Calculated properties

Within r2SCAN+rVV10, ZnMnIn4S8 in Cm is found to have a volume of 23.1 Å³/atom. Within DFT (r2SCAN), Sr5CaO6 in C2/m is found to have a volume of 16.6 Å³/atom. Within DFT (PBEsol), Ca4InO5 in I4/m is found to have a volume of 13.8 Å³/atom. PbLa2Br2 in P-3m1 was studied in HSEsol, where its volume equals 35.5 Å³/atom. LiYbPb in P-6m2 was studied in DFT (r2SCAN), where its volume equals 24.7 Å³/atom. In the lab, it shows a volume of 25.42 Å³/atom (293 K, diffraction). AlPO4 in I-4 was studied in DFT (r2SCAN), where its volume equals 15.3 Å³/atom. Experiment gives AlPO4 (I-4) a volume of 12.94 Å³/atom (diffraction). Within hybrid DFT (HSE06), SiPN3 in P21 is found to have a volume of 11.2 Å³/atom. Sr2Cu2ZnO2S2 in I4/mmm was studied in r2SCAN+rVV10, where its volume equals 15.5 Å³/atom. Ni7Zn6Ge2 in Fd-3m was studied in DFT (r2SCAN), where its volume equals 12.2 Å³/atom. Within r2SCAN+rVV10, SrNd2Si2Se8 in Cc (no spin) is found to have a volume of 27.0 Å³/atom. TaSb3O8 in Pc was studied in DFT (r2SCAN), where its volume equals 13.3 Å³/atom. V2O5 in P4/n was studied in DFT (r2SCAN), where its volume equals 12.6 Å³/atom. In experiments on V2O5 (Pmmn), the volume is 12.65 Å³/atom (diffraction). α-Sm in R-3m was studied in rev-vdW-DF2, where its volume equals 32.5 Å³/atom. When it is measured, the volume is 33.12 Å³/atom (diffraction). NbCoB2 in Pnma was studied in DFT (r2SCAN), where its volume equals 9.6 Å³/atom. In the lab, it shows a volume of 9.72 Å³/atom (diffraction). Within DFT (r2SCAN), CsTa(PO4)2 in C2/m is found to have a volume of 16.9 Å³/atom. Within r2SCAN+rVV10, orthorhombic Sr2Ge is found to have a volume of 33.1 Å³/atom. In experiments on Sr2Ge (Pnma), the volume is 33.67 Å³/atom (diffraction).